Computed values

| compound | symmetry | system | expt. | functional | result |
|---|---|---|---|---|---|
| BeVS3 | Cmc21 | - | - | r²SCAN | calculated density 2.23 g cm⁻³; formation energy with respect to competing phases 331 meV atom⁻¹; crystal binding energy relative to isolated atoms 4.25 eV per atom |
| TaCuGe | Pnma | - | - | r²SCAN | calculated band-gap energy 0.00 eV |
| CaZn2(PO4)2 | P-1 | temperature: 50, grain: 3 | - | r²SCAN | κph ∥ c (50 K, BTE, r2SCAN) 28.58 W/(m K) |
| BaCu4TiO(PO4)4 | P4212 | - | - | r2SCAN+U | shear modulus 41 GPa; modulus of elasticity in tension 104 GPa |
| ErB2C2 | P4/mbm | - | volume 9.97 Å³/atom (diffraction) | r²SCAN | volume 9.9 Å^3/atom |
| BaPdGe | P213 | - | - | G₀W₀@r2SCAN | G0W0 quasiparticle lifetime of electrons 2 eV above the Fermi level 6.2 fs; inelastic mean free path (IMFP) of 2 eV electrons from G₀W₀ 2.0 nm; inelastic mean free path (IMFP) of 5 eV electrons from G₀W₀ 0.5 nm; inelastic lifetime τ of 2 eV holes in the G0W0 approximation 5.2 fs; hole IMFP at 2 eV (G0W0) 1.1 nm |
| Cs2GeTe4 | Pnma | - | - | HSE06+D3 | volume 37.1 Å^3/atom |
| ordered Mg0.5Hg0.5Te | R3m | - | - | r2SCAN+rVV10 | BTE-calculated LTC along the a axis at 300 K using r2SCAN 1.77 W/(m K); κL along b at 300 K (r2SCAN, phonon BTE) 1.77 W/(m K); κph ∥ c (300 K, BTE, r2SCAN) 1.13 W/(m K); mean free path above which phonons carry half of the heat at 300 K (Boltzmann transport, r²SCAN) 16.8 nm; directionally averaged lattice thermal conductivity κl at 300 K for a monoisotopic composition (Peierls–Boltzmann equation, r2SCAN) 1.57 W/(m K); four-phonon contribution to the total scattering rate of heat-carrying phonons at 300 K (BTE, r2SCAN) 34.0 % |
| AcBiO3 | P21/c | - | - | r2SCANh | volume 17.3 Å^3/atom |
| V6SiC3 | P21/m | - | - | r²SCAN | photon-energy span of the hyperbolic band 0.00 eV; CIE 1976 a,b chroma 5; CIELAB lightness 79; CIE a* 0.00; yellowness (b*) 5; minimum plasma energy over polarizations 2.24 eV |
| Ca3PbS4 | Pmmm | gap: HSE06, wavelength: 589, thickness: 500 | - | r2SCAN with independent particles and HSE06's gap, at 589 nm | index of refraction at λ = 589 nm (if hν is below the direct bandgap) 2.69; double refraction at 589 nm (if that is longer than the direct-gap wavelength) 0.412 |
| MgHg2CdSe4(001) slab | I-42m | - | - | r²SCAN | IP 5.90 eV |
| ZnInAlS4 | R3m | - | - | r2SCAN+rVV10 | frequency of the most intense infrared-active mode 403 cm^-1; integrated molar absorption coefficient of the strongest IR line 761 km/mol per formula unit; total IR intensity per unit volume 20.11 km/mol per Å³; strongest IR peak intensity normalized to the sum of all IR intensities 26 %; ω_max(Γ) without LO-TO splitting 472 cm^-1 |
| Sr5CaO6 | C2/m | - | - | HSE | lattice thermal conductivity along the a axis at 300 K from the Boltzmann transport equation with HSE06 6.32 W/(m K); κph,b (300 K, HSE06 BTE) 5.48 W/(m K); lattice thermal conductivity along the c axis at 300 K (BTE, HSE06) 6.06 W/(m K); Λ at κ_cum/κL = 0.5 (HSE06 phonon BTE, 300 K) 51.9 nm; average lattice thermal conductivity without isotope scattering at 300 K from the Boltzmann transport equation using HSE06 5.85 W/(m K); HSE06-BTE ratio of four-phonon to total scattering for heat-conducting modes at T = 300 K 8.6 % |
| TiSnO4 | Cmm2 | - | - | r2SCAN+rVV10 | bulk elastic modulus 200 GPa |
| Ca2Ru2Al | Immm | - | - | r²SCAN | bulk elastic modulus 86 GPa |
| Nb3Se2 | I4/mmm | - | - | r²SCAN | r2SCAN plasma frequency 4.10 eV; ρ(300 K) for 8 nm × 8 nm wire from r2SCAN 31.8 μΩ·cm; Ziman resistivity ρe-ph at T = 77 K (r²SCAN) 4.11 μΩ·cm; τ_Drude (300 K, r2SCAN) 10.5 fs; temperature coefficient of the phonon-limited resistivity at 300 K in r2SCAN 0.364 % per K; resistivity ratio of the least conductive to the most conductive direction at the r2SCAN level 21.61 |
| MgInGaTe4 | I-4 | - | - | r2SCAN+rVV10 | calculated density 5.12 g cm⁻³; formation energy with respect to competing phases -1 meV atom⁻¹; crystal binding energy relative to isolated atoms 3.09 eV per atom |
| Ba12Ir2Au5 | Pm | gap: HSE06, wavelength: 365, period: 100, width: 30, height: 150 | - | r2SCAN, with independent particles | thin-film refractive index (n) at λ = 365 nm 1.50; optical constant k of the film at 365 nm 1.63 |
| Tc5Si3 | I4/mcm | - | - | G₀W₀@r2SCAN | G0W0 quasiparticle lifetime of electrons 2 eV above the Fermi level 4.0 fs; inelastic mean free path (IMFP) of 2 eV electrons from G₀W₀ 1.1 nm; inelastic mean free path (IMFP) of 5 eV electrons from G₀W₀ 0.7 nm; inelastic lifetime τ of 2 eV holes in the G0W0 approximation 4.4 fs; hole IMFP at 2 eV (G0W0) 1.1 nm |
| Sb3Te2 | R-3m | (01-15) surface | - | r²SCAN | γ_surf 0.23 J m⁻² |
| TiFe14Si | Cmmm | - | - | r²SCAN | calculated density 7.52 g cm⁻³; formation energy with respect to competing phases 34 meV atom⁻¹; crystal binding energy relative to isolated atoms 4.76 eV per atom; D(EF) 0.52 per eV per atom |
| alpha-Mg2V2O7 | P21/c | - | - | HSE | calculated band-gap energy 4.78 eV |
| MgGa2PbAs4 | I-42m | (110) surface | - | r2SCAN+rVV10 | γ_surf 0.73 J m⁻² |